DFT results

PBE+D3 predicts that MgHgZn2Te4 (No. 115) has a volume per atom of 32.1 Å³/atom.

GGA-PBE predicts that InCu3O2 (Pmma) has a lowest q = 0 optical phonon frequency ν_opt (minus sign if imaginary) of 20.84 cm⁻¹.

r²SCAN gives Ba2FeNbO6 (No. 123) (at 7.5 GPa) a cell parameter a of 3.987 angstrom, a unit-cell parameter c of 8.098 angstrom, a calculated density of 6.700 g cm⁻³ and a nearest-neighbor distance averaged over all atoms of 2.126 angstrom.

GGA-PBE predicts that 6H-SiC (No. 186) (initial structure: P63mc, variant 2) has an energy relative to the P63mc (form 1) phase of -0.26 meV atom⁻¹.

GGA-PBE gives Ni2GaAl2Pb5 (No. 44) an E_form of 0.07 eV atom⁻¹.

bond-order (force field) gives ordered Cd0.5Zn0.5Te (No. 115) ((110) biaxial strain, ε = -2.4%) a strain energy of 7.963 meV atom⁻¹ and an average in-plane normal stress (+ tensile, − compressive) of -1.762 GPa.

GGA-PBEsol predicts that vacancy-ordered double perovskite Rb2SnBr6 has a volume per atom of 33.3 Å³/atom.

LDA predicts that FeO (Fm-3m) (+4.5% uniaxial strain along [111], other dimensions held) has a magnetic moment of 1.99 μB per atom.

SCAN gives W2Si3C5 (No. 119) (remark: doubtful: it includes the strain energy of another functional's geometry) an E_form of 0.19 eV atom⁻¹.

PET-OMAD-S (machine-learned potential) predicts that Zr3WN4 (No. 187) (remark: without LO-TO splitting) has a highest-frequency Γ mode without LO–TO splitting of 626 cm⁻¹.

PBE+U gives K2CuNiF6 (No. 99) an E_form of -2.52 eV atom⁻¹.

PET-MAD-S 1.6 (machine-learned potential) gives GaAl2Sb3 (I-4m2) a c44 of 35.17 GPa, a Poisson's ratio (Voigt–Reuss–Hill average) of 0.274, a calculated Vickers hardness (empirical relation) of 4.037 GPa, a longitudinal wave velocity of the polycrystalline aggregate of 4.318 km s⁻¹, an isotropic aggregate V_S of 2.408 km s⁻¹ and a θ_D^el of 258.8 K.

Measurements on unstrained Te (P3121) find a band gap of 0.33 eV. r²SCAN+D4 predicts that trigonal Te (No. 152) (uniaxially strained by -2% along [1-100]) has a computed band gap E_g of 0.37 eV.

r²SCAN predicts that Ru2Co5Ni (P4/mmm) has a magnetic moment of 1.28 μB per atom.

MACE-MPA-0+D3(BJ) (machine-learned potential) predicts that Sr2HfZrO6 (No. 12) has a lowest q = 0 optical phonon frequency ν_opt (minus sign if imaginary) of 76.15 cm⁻¹.

HSE03 gives ordered AlAs0.5Sb0.5 (No. 160) a computed smallest valence-to-conduction band gap at the same k-point of 0.907 eV.

REBO (force field) gives a sheet of MoS2 (+1.6% uniaxial strain in its plane, at right angles to a shortest lattice vector) a strain energy of 3.231 meV atom⁻¹ and a uniaxial membrane stress (negative in compression) of 2.234 N/m.

HSE06@PBE gives a 2D sheet of ordered W0.5Mo0.5Se2 (biaxial in-plane strain ε = +0.8%) a computed band gap E_g of 1.92 eV.

GGA-PBEsol predicts that TiSiC2 (No. 156) (uniaxially strained by +0.5% along [0001]) (remark: without LO-TO splitting) has a highest-frequency Γ mode without LO–TO splitting of 720 cm⁻¹.

SevenNet-l3i5 (machine-learned potential) predicts that CdMn2ZnTe4 (No. 160) (remark: without LO-TO splitting) has a highest-frequency Γ mode without LO–TO splitting of 191 cm⁻¹.

PBEsol+U predicts that ordered Mg0.6Cd0.4O (No. 139) has an average electron effective mass of 0.23 m_e.

GGA-PBEsol predicts that WS2 (No. 164) has an average DOS within approximately ±0.2 eV of the Fermi level of 0.362 states/eV per atom and an average Fermi velocity of 4.612 10⁵ m/s.

GGA-PBEsol gives Ag2HfMoO6 (R-3) a calculated density of 8.144 g cm⁻³, a nearest-neighbor distance averaged over all atoms of 2.018 angstrom, a cell parameter a of 5.463 angstrom, a unit-cell parameter c of 13.87 angstrom and an avg. 1NN shell distance (Ag site) of 2.474 angstrom.

r²SCAN gives ordered Sn0.5Ge0.5 (No. 186) a volume per atom of 28.8 Å³/atom.

GGA-PBEsol gives TaMnB4 (R3m) a volume per atom of 8.7 Å³/atom.

As measured, Cs2SnBr6 (Fm-3m) has a bulk modulus of 11 GPa (powder, synchrotron X-ray diffraction to 20 GPa). GGA-PBE predicts that vacancy-ordered double perovskite Cs2SnBr6 has a B_0 of 8 GPa.

Experiment gives InGaO3 (P63/mmc) a volume of 11.42 Å³/atom (diffraction). GGA-PBE gives InGaO3 (No. 140) a volume per atom of 11.3 Å³/atom.

PET-MAD-S 1.6 (machine-learned potential) gives Y3Sc2AlN6 (No. 8) a lowest q = 0 optical phonon frequency ν_opt (minus sign if imaginary) of 111.8 cm⁻¹.

AM05 predicts that HgGaSeTe (No. 5) (remark: doubtful: it includes the strain energy of another functional's geometry) has an E_form of -0.17 eV atom⁻¹.

GGA-PBE predicts that w-InN ((10-10) biaxial strain, ε = -2.25%) has a strain energy of 11.27 meV atom⁻¹ and an average in-plane normal stress (+ tensile, − compressive) of -4.834 GPa.

r²SCAN+rVV10 predicts that PbSiCSn (No. 160) has an E_form of 0.18 eV atom⁻¹.

GFN1-xTB (tight binding) predicts that Sn2Si3Ge5 (C2) (-1% uniaxial strain along [100]) has a volume per atom of 24.6 Å³/atom.